Computed values

## Ga3AsSb2 [P3m1]
PET-OMat-S (machine-learned potential) results
volume: 27.9 Å³/atom

## K2TaNbO6 [Fm-3m], 1 + 1 superlattice
PBE results
volume: 13.1 Å³/atom

## manganese monoantimonide [P6₃/mmc, No. 194]
MACE-MPA-0 (machine-learned potential) results
volume: 20.2 Å³/atom
lab value: volume = 21.57 Å³/atom (diffraction)

## Ni₂SnBi [P6̄m2, No. 187], 3:3 superlattice
optB88-vdW results
volume: 18.7 Å³/atom

## CoPtPdNi [Pmmm, No. 47]
PET-OMat-S (machine-learned potential) results
volume: 13.3 Å³/atom

## Pb₂Cd₂Se₂TeS [Pc, No. 7], 2:2 superlattice
PET-OMAD-S (machine-learned potential) results
volume: 25.9 Å³/atom

## CsCl-type LiAg
PBE results
volume: 16.0 Å³/atom
lab value: volume = 15.90 Å³/atom (diffraction)

## Zn4TeSSe2 [P3m1], 1 + 1 superlattice
LDA results
volume: 21.9 Å³/atom